{"formula": "Ge2Te3", "sg": "P1", "xc": "HSE06 hybrid DFT", "theoretical lowest direct bandgap [eV]": 1.74}
{"formula": "I7In2Sc", "sg": "P1", "xc": "HSE06 hybrid DFT", "theoretical lowest direct bandgap [eV]": 2.90}
{"formula": "F6TlV", "sg": "R-3", "xc": "HSE06 hybrid DFT", "theoretical lowest direct bandgap [eV]": 3.08}
{"formula": "CrF6Nb", "sg": "I4/mmm", "xc": "DFT (PBE)", "theoretical lowest direct bandgap [eV]": 0.46}
{"formula": "CsTiF4", "sg": "Pmna", "xc": "r²SCAN+U", "theoretical lowest direct bandgap [eV]": 2.18}
{"formula": "AlBBaO4", "sg": "P31c", "xc": "HSE06 hybrid DFT", "theoretical lowest direct bandgap [eV]": 6.18}
{"formula": "AgF2", "sg": "I4/mcm", "xc": "r2SCAN meta-GGA", "theoretical lowest direct bandgap [eV]": 0.27, "observed": "AgF2 (alpha-AgF2, Pbca): band gap = 2.2 eV (ceramic, spectroscopic ellipsometry)"}
{"formula": "TlVHBr2", "sg": "Cmcm", "xc": "HSE06 hybrid DFT", "theoretical lowest direct bandgap [eV]": 2.84, "crystallographic density Dx [g/cm3]": 5.39}
{"formula": "Br3Ti", "sg": "R-3c", "xc": "r²SCAN+rVV10", "theoretical lowest direct bandgap [eV]": 0.50}
{"formula": "Cs3O18Sb5Zn4", "sg": "P-62c", "xc": "HSE06 hybrid DFT", "theoretical lowest direct bandgap [eV]": 3.75}
{"formula": "F4LiRu", "sg": "Cmmm", "xc": "HSE06 hybrid DFT", "theoretical lowest direct bandgap [eV]": 2.81}
{"formula": "AsCdO6V", "sg": "Cm", "xc": "HSE06 hybrid DFT", "theoretical lowest direct bandgap [eV]": 3.53}